Calculated properties

Within HSE06, AlBN2 (space group Pm, no. 6) (at a pressure of 5 GPa) is found to have a calculated band gap of 2.66 eV.
Within SCAN+rVV10, Au4Ag2ZnCd (space group I4/mmm) (+2% uniaxial strain along [110]) is found to have a calculated band gap of 0.00 eV.
CoNiAgAl (space group Pmm2, no. 25) was studied in r²SCAN, where its calculated band gap equals 0.00 eV.
Within HSEsol, Ga2BNAs2 (space group Cm, no. 8) is found to have a calculated band gap of 0.00 eV.
Within GW (G₀W₀@HSE06), RuAl2 (space group Fddd, no. 70) (+1.5% strain applied along the [010] axis) is found to have a calculated band gap of 1.11 eV. Measurements on unstrained RuAl2 (Fddd) find a band gap of 0.3 eV (polycrystal, 95% dense, Arrhenius fit of resistivity above 500 K).
Within HSE06, CdZn3Se4 (space group P-4m2, no. 115) ((110) plane strained biaxially by +1.5%) is found to have a calculated band gap of 1.89 eV. As measured, CdZn3Se4 (alloy, F-43m) has a band gap of 2.46 eV (film, 15 K, photoluminescence).
InBNP (space group P3m1, no. 156) was studied in LAK, where its calculated band gap equals 0.39 eV.
Within HISS+SOC, BaHfSb2O8 (space group P-3m1, no. 164) is found to have a calculated band gap of 5.29 eV.
Pt4AuCuSn2 (space group Amm2, no. 38) (keeping the Ni4AuCuSn2 lattice) was studied in r²SCAN, where its calculated band gap equals 0.00 eV.
HgCdSe2 (space group Cm, no. 8) (keeping the HgCdS2 lattice) was studied in HSE06, where its calculated band gap equals 0.89 eV.
Ca2CrMoO8 (space group I-4m2, no. 119) was studied in GGA-PBEsol, where its calculated band gap equals 2.71 eV.
Within HSE06, NiAs-type AlP (space group P63/mmc) (at 4 GPa) is found to have a calculated band gap of 0.00 eV. In experiments on AlP (phase not stated) at ambient pressure, the band gap is 2.5 eV (rounded value).